When Pd2ZrGa (space group Fm-3m) is calculated with PET-OMATPES (a learned potential that was trained on r²SCAN), at its own relaxed structure and not DFT's, the cell volume per atom is 17 Å^3/atom.
We ran PBE on Ni3Sn-type lanthanum trialuminide (space group P63/mmc, No. 194) and found that its cell volume per atom is 22 Å^3/atom.
When cubic InTiPd2 (space group Fm-3m, No. 225) is calculated with PET-OMATPES (a learned potential that was trained on r²SCAN), at its own relaxed structure and not DFT's, the cell volume per atom is 16 Å^3/atom.
As measured, W10O29 (P2/m) has a volume of 13.67 Å³/atom (diffraction). When W10O29 (space group P2/m) is calculated with rVV10, the cell volume per atom is 14 Å^3/atom.
Experimentally, VB2 (P6/mmm) has a volume of 7.82 Å³/atom (diffraction). When AlB2-type VB2 (space group P6/mmm) is calculated with r²SCAN, the cell volume per atom is 8 Å^3/atom.
When orthorhombic tungsten ditelluride is calculated with optB88-vdW, the cell volume per atom is 27 Å^3/atom.
Measurements on TaN (P6/mmm) find a volume of 11.31 Å³/atom (diffraction). When rock-salt tantalum nitride is calculated with BLYP, the cell volume per atom is 11 Å^3/atom.
When monoclinic CdBi2S4 (space group C2/m, No. 12) is calculated with B3LYP, the cell volume per atom is 28 Å^3/atom.
When monoclinic indium(III) chloride (space group C2/m, No. 12) is calculated with PET-OMat (a learned potential that was trained on PBE), at its own relaxed structure and not DFT's, the cell volume per atom is 31 Å^3/atom.
Experiment gives GeSe (Pnma) a volume of 22.57 Å³/atom (diffraction). We ran MACE-MPA-0 (a learned potential that was trained on PBE), at its own relaxed structure and not DFT's on α-germanium selenide and found that its cell volume per atom is 24 Å^3/atom.
As measured, CeSi (Pnma) has a volume of 24.42 Å³/atom (diffraction). When orthorhombic cerium monosilicide (space group Pnma, No. 62) is calculated with r²SCAN+D3, the cell volume per atom is 24 Å^3/atom.
In the lab, HgCl2 (Pnma) shows a volume of 27.37 Å³/atom (diffraction). We ran HSE06 on HgCl2 (space group Pnma) and found that its cell volume per atom is 32 Å^3/atom.
When rhombohedral Al2Li3 (space group R-3m, No. 166) is calculated with LAK, the cell volume per atom is 16 Å^3/atom.
Experiment gives SnPt (P63/mmc) a volume of 19.81 Å³/atom (diffraction). We ran MACE-MPA-0 (a learned potential that was trained on PBE), at its own relaxed structure and not DFT's on NiAs-type SnPt (space group P63/mmc, No. 194) and found that its cell volume per atom is 21 Å^3/atom.
In the lab, VCuRb2S4 (Fddd) shows a volume of 26.55 Å³/atom (293 K, diffraction). We ran PBE0 on orthorhombic VCuRb2S4 (space group Fddd, No. 70) and found that its cell volume per atom is 28 Å^3/atom.
Experiment gives AlH3 (Pnnm) a volume of 9.52 Å³/atom (293 K, diffraction). When rhombohedral alane (space group R-3c, No. 167) is calculated with MACE-MPA-0 (a learned potential that was trained on PBE), at its own relaxed structure and not DFT's, the cell volume per atom is 9 Å^3/atom.
In experiments on BP (F-43m), the volume is 11.68 Å³/atom (diffraction). We ran HSE06+D3 on zinc-blende boron phosphide (space group F-43m, No. 216) and found that its cell volume per atom is 11 Å^3/atom.
When rhombohedral B4C (space group R-3m) is calculated with revTPSS, the cell volume per atom is 7 Å^3/atom.
As measured, Cs3As (P63cm) has a volume of 46.77 Å³/atom (293 K, diffraction). When hexagonal cesium arsenide (space group P63cm, No. 185) is calculated with SCAN, the cell volume per atom is 47 Å^3/atom.
We ran PBE0 on rhombohedral Co3Lu (space group R-3m, No. 166) and found that its cell volume per atom is 15 Å^3/atom.
When monoclinic lithium zirconate is calculated with PBE+D3, the cell volume per atom is 10 Å^3/atom.
As measured, CaWO4 (I41/a) has a volume of 13.03 Å³/atom (diffraction). We ran LDA on scheelite calcium tungstate and found that its cell volume per atom is 12 Å^3/atom.
Measurements on TiNiSn (F-43m) find a volume of 17.44 Å³/atom (diffraction). When half-Heusler titanium nickel tin (space group F-43m, No. 216) is calculated with revPBE, the cell volume per atom is 18 Å^3/atom.
In the lab, Ho (P63/mmc) shows a volume of 31.12 Å³/atom (diffraction). When hcp holmium is calculated with PBEsol, the cell volume per atom is 30 Å^3/atom.
We ran PBE on tetragonal In3Ru (space group P42/mnm, No. 136) and found that its cell volume per atom is 23 Å^3/atom.
In experiments on HfRu (Pm-3m), the volume is 16.77 Å³/atom (diffraction). We ran HSE06+D3 on B2 HfRu (space group Pm-3m) and found that its cell volume per atom is 16 Å^3/atom.
Experimentally, FeCl2 (R-3m) has a volume of 21.91 Å³/atom (diffraction). We ran r²SCAN+U+rVV10 on lawrencite (ferrous chloride) and found that its cell volume per atom is 22 Å^3/atom.
In experiments on CuTlSe2 (I-42d), the volume is 24.81 Å³/atom (diffraction). When chalcopyrite CuTlSe2 is calculated with r²SCAN0, the cell volume per atom is 25 Å^3/atom.
When cubic perovskite CsCaCl3 (space group Pm-3m) is calculated with r²SCAN, the cell volume per atom is 32 Å^3/atom.
In experiments on LuMnO3 (P63cm), the volume is 11.98 Å³/atom (diffraction). When hexagonal lutetium manganite (space group P63cm, No. 185) is calculated with LDA, the cell volume per atom is 11 Å^3/atom.
In the lab, GaInO3 (P63/mmc) shows a volume of 11.42 Å³/atom (diffraction). When hexagonal GaInO3 is calculated with HSE06, the cell volume per atom is 12 Å^3/atom.
Measurements on SiI4 (Pa-3) find a volume of 42.98 Å³/atom (diffraction). When cubic silicon tetraiodide (space group Pa-3, No. 205) is calculated with PBE0, the cell volume per atom is 55 Å^3/atom.